With HSE06 hybrid DFT, we obtain for Zn$_{\mathrm{Fe}}$ in cubic FeV$_{3}$ (space group Pm$\bar{3}$n) (1 out of 8) a substitution energy of -0.81 eV.
Calculations on tetragonal Ta$_{2}$HfN (space group P4/nmm) with r2SCAN meta-GGA yield a D(E) averaged from about 0.2 eV below to about 0.2 eV above E$_{F}$ of 0.613 states/eV per atom.
With r²SCAN+D3(BJ), we obtain for the (10-10) surface of InTeS2 (space group R-3m) (10.9 Å film) an E$_{surf}$ of 0.48 J/m2.
Calculations on a rhombohedral ZnAg$_{2}$Sr(11$\bar{2}$0) slab (space group R$\bar{3}$m) (9.1 Å slab) with r²SCAN+SOC yield a work function φ of 3.50 eV.
Calculations on tetragonal Mg$_{10}$La$_{3}$BaSi$_{6}$ (space group I4mm) with MACE-MPA-0 (machine-learned potential) yield a G$_{VRH}$ of 33.18 GPa, an E$_{Hill}$ of 81.89 GPa, a maximum zone-centre vibrational frequency of the computational cell of 331.5 1/cm, an excess enthalpy over a mechanical mixture of P4mm La$_{2}$Mg$_{5}$Si$_{3}$ and P4mm Ba$_{2}$Mg$_{5}$Si$_{3}$ of 20.78 meV/atom, a Hill-averaged Poisson ratio of 0.234 and a longitudinal acoustic velocity (polycrystalline average) of 5.293 km/s.
With HSE06 hybrid DFT, we obtain for Bi substituting for Sb in Ga4SnSb2Se (space group I-42m) (1 in 10) (remark: doubtful) a calculated largest spacing between adjacent energy levels near the Fermi level of 0.459 eV and a calculated highest occupied to lowest unoccupied eigenvalue gap of 0.459 eV.
With PBEsol+DMFT, we obtain for the (100) surface of VSiSb (space group P4/nmm) (5.3 Å film) a largest persistent d-electron local moment in the paramagnet of 2.184 μ_B and a largest unscreened (instantaneous) d-shell local moment of 2.761 μ_B.
With r2SCAN meta-GGA, we obtain for V$_{\mathrm{Al}}$ (q = 0) (site 3 of 3) in rhombohedral Al$_{9}$YCa$_{2}$ (space group R$\bar{3}$m) (48-atom host supercell) a D(E) averaged from about 0.4 eV below to about 0.4 eV above E$_{F}$ of 0.401 states/eV per atom.
With HSE06 hybrid DFT, we obtain for the (110) surface of Ba3LaS4 (space group P2/c) (11.1 Å film) a D(E) averaged from about 0.2 eV below to about 0.2 eV above E$_{F}$ of 0.278 states/eV per atom.
Calculations on a rhombohedral RhTi$_{2}$C(11$\bar{2}$0) slab (space group R$\bar{3}$m) (8.9 Å slab) with DFT (PBEsol) yield a work function φ of 3.66 eV.
Calculations on Mg3Au2Zn (space group P4/mmm) with r2SCAN meta-GGA yield a unit-cell parameter a of 3.317 Å and a unit cell dimension c of 9.517 Å.
Calculations on Li$_{\mathrm{i}}$ (q = 0) in tetragonal MnCs$_{3}$H$_{5}$ (space group I4/mcm) (36-atom host supercell) with mBEEF yield a net spin magnetisation per cell of 19 μ_B and a highest spin magnetic moment among all atomic sites of 4.311 μ_B.
Calculations on Cs2Li2CdHgSe4 (space group C222) with N12 yield an E$_{f}$ of -0.87 eV per atom.
In the lab, undoped HfSe2 (1T octahedral layered, P-3m1) shows a band gap of 1.13 eV. With HSE06 hybrid DFT, we obtain for Mo$_{\mathrm{Hf}}$ in 1T-HfSe$_{2}$ (1 out of 9) a calculated largest spacing between adjacent energy levels near the Fermi level of 0.924 eV, a calculated highest occupied to lowest unoccupied eigenvalue gap of 0.000 eV, a net spin magnetisation per cell of 2 μ_B and a highest spin magnetic moment among all atomic sites of 2.064 μ_B.
With HSE06 hybrid DFT, we obtain for Sn$_{\mathrm{Si}}$ (site 2 of 2) in tetragonal YSi$_{3}$ (space group I4/mmm) (1 out of 24) a D(E) averaged from about 0.4 eV below to about 0.4 eV above E$_{F}$ of 0.308 states/eV per atom.
Calculations on Nb6Mo5Al (space group C2/m) with MS2 yield a D(E) averaged from about 0.4 eV below to about 0.4 eV above E$_{F}$ of 0.638 states/eV per atom.
Calculations on ZrRuFeSn (space group P-43m) with r2SCAN meta-GGA yield a V/N of 15.8 Å^3/atom.
With HSE06 hybrid DFT, we obtain for Ni$_{\mathrm{Al}}$ (q = 0) (site 3 of 3) in tetragonal Al$_{8}$NiY$_{2}$ (space group P4/mmm) (supercell size: 33 atoms, reference: pure elements) (remark: doubtful: it includes the strain energy of another functional's geometry) an E$_{f}$ of 0.33 eV.
With r2SCAN meta-GGA, we obtain for V$_{\mathrm{Ru}}$ (q = 0) in tetragonal AlRu$_{4}$Sc$_{2}$Mg (space group P4/mmm) (32-atom host supercell) an average nearest-neighbor outward relaxation at the defect site of 0.014 Å and a max. displacement of host atoms of 0.096 Å.
Calculations on a neutral As vacancy (next to 3 Rh and 6 Zr) in ZrRhAs (space group P31m) (27-atom cell, from the pure elements) with HSE06 hybrid DFT (remark: doubtful: it includes the strain energy of another functional's geometry) yield an E$_{f}$ of 4.44 eV.
With DFT (PBEsol), we obtain for Li$_{\mathrm{i}}$ (q = 0) in hexagonal AmCl$_{3}$ (space group P6$_{3}$/m) (24-atom host supercell) a max. displacement of host atoms of 0.109 Å.
With HSE06@PBE, we obtain for an orthorhombic AlIn$_{2}$As$_{3}$(010) slab (space group Imm2) (6.3 Å slab) an electron affinity (EA) of 4.25 eV.
With vdW-DF3-opt2, we obtain for Ga substituting for Zn in ZnInSn (space group F-43m) (1 in 8) a D(E) averaged from about 0.4 eV below to about 0.4 eV above E$_{F}$ of 0.467 states/eV per atom.
Measurements on ZnO (P63mc) find an ionisation energy of 7.82 eV (photothreshold). With HSE06 hybrid DFT, we obtain for the (001) surface of ZnO (space group Pnma) (10.4 Å film) an ionization potential (IP) of 6.21 eV.